DFT results

| crystal | space group | system | theory | result | measured |
|---|---|---|---|---|---|
| SrVO3 | P63/mmc | - | r2SCAN | B_0 156 GPa | - |
| BeBPSO8 | P2 | - | r2SCAN | calculated density 2.66 g/cm^3; cohesive energy per atom 5.43 eV/atom | - |
| ScIrSbTe5 | C2/m | - | r2SCAN+rVV10 | volume per atom 28.8 Å^3/atom | - |
| Co2Pd14S7 | P-43m | - | r2SCAN | calculated energy gap 0.00 eV | - |
| Cr3Co2SiC | Fd-3m | - | r2SCAN | calculated density 7.17 g/cm^3; energy relative to competing phases 48 meV per atom; cohesive energy per atom 4.73 eV/atom; density of states at the Fermi energy 0.46 per eV per atom | - |
| Th3Fe14Be | P-62m | (10-10) surface | r2SCAN | surface energy γ 1.92 J/m² | - |
| YNi2C2 | Pm | - | r2SCAN | calculated density 6.31 g/cm^3; energy relative to competing phases 64 meV per atom; cohesive energy per atom 6.03 eV/atom; density of states at the Fermi energy 0.33 per eV per atom | - |
| ZrMnBe2B2 (01-12) surface | P-3m1 | - | r2SCAN | E_vac − E_F 4.43 eV | - |
| Ti3FeN | Pm-3m | - | PBEsol | B_0 185 GPa | - |
| Zn2AuSbO6 | Pbam | - | r2SCAN+rVV10 | volume per atom 11.7 Å^3/atom | - |
| SmAgUO5 | P21/c | - | r2SCAN+rVV10 | formation energy from the elements -2.93 eV/atom | - |
| Sr2TaP2 | P4/nmm | - | PET-MAD, harmonic, on a structure that the potential relaxed and DFT didn't | frequency of the softest zone-centre optic mode with a machine-learning interatomic potential (negative when imaginary) -18 cm⁻¹; maximum phonon frequency at Γ from a machine-learned interatomic potential (no NAC) 318 cm⁻¹; phonon ω_min over cell-doubling q (ML potential, < 0 if imaginary) -15 cm⁻¹; MLIP minimum phonon frequency ω_min (negative if imaginary, otherwise 0) -18 cm⁻¹; maximum phonon frequency (machine-learning potential) 318 cm⁻¹ | - |
| YThMn4Ge4 | P4/mmm | - | r2SCAN | highest magnetic moment on any atom 3.55 μB; saturation magnetization 0.00 T; magnitude of the spin polarisation of the Fermi-level density of states 0.00 %; E(lowest non-FM order) − E(FM) -95 meV per magnetic atom | - |
| TiTcO4 | C2/m | - | r2SCAN+U | calculated lowest direct bandgap 1.12 eV | - |
| Nb3Mn | Pm-3n | double counting: fixed, bands: pbesol, kelvin: 300 | PBEsol+DMFT at 300 K with a fixed double counting | magnetic-ion character at the poorer band edge in DMFT, set to 0 if gapless or if a wide band determines the gap 0.00 % | - |
| chalcopyrite cadmium silicon arsenide | - | - | r2SCAN | net magnetic moment μ 0.00 Bohr magnetons per atom | - |
| Ni3Pd5Te | C2/m | - | PBEsol | volume per atom 14.2 Å^3/atom | - |
| CuSc2TeO6 | P42/mnm | - | r2SCAN+rVV10 | volume per atom 12.3 Å^3/atom | - |
| Sr2TiTaO6 | P21/c | - | r2SCAN+U | B_0 167 GPa | - |
| Sc6Hf2H15 | Imm2 | - | r2SCAN | calculated energy gap 0.00 eV | - |
| RaSnWO6 | Pnma | - | r2SCAN | net magnetic moment μ 0.00 Bohr magnetons per atom | - |
| Ca6Mg3SiSb2N2 | P-3m1 | - | r2SCAN+rVV10 | formation energy from the elements -0.84 eV/atom | - |
| YIG (Y3Fe5O12) | Ia-3d | - | r2SCAN+U | formation energy from the elements -2.58 eV/atom | formation enthalpy -4980 kJ/mol (cubic garnet, powder, 298 K, oxide melt drop solution calorimetry) |
| Cr2NiIn | Cmm2 | - | r2SCAN | net magnetic moment μ 0.00 Bohr magnetons per atom | - |
| Nb7Ge3 | P63mc | - | r2SCAN | calculated density 8.22 g/cm^3; energy relative to competing phases 133 meV per atom; cohesive energy per atom 5.99 eV/atom; density of states at the Fermi energy 0.84 per eV per atom | - |
| Sc(BH4)3 | Fm-3c | - | r2SCANh | net magnetic moment μ 0.00 Bohr magnetons per atom | - |
| MnFeO2(OH) | Pna21 | - | r2SCAN+U+rVV10 | volume per atom 9.9 Å^3/atom | - |
| Y2Pt3Si | Pc | - | r2SCAN | formation energy from the elements -1.22 eV/atom | - |
| BaCaB4C4 | P2/c | - | the RPA on formation and cohesion (on r2SCAN's orbitals) | RPA cohesive energy 5.72 eV/atom; formation energy in the random phase approximation -0.31 eV/atom | - |
| NaScGaZr2N5 | R3m | - | r2SCAN | B_0 156 GPa | - |
| KTl2ScF6 (100) surface | Fm-3m | - | r2SCAN | VBM depth below vacuum 7.10 eV | - |
| Sc6Ni8Ir8Si7 | Fm-3m | - | r2SCAN | B_0 198 GPa | - |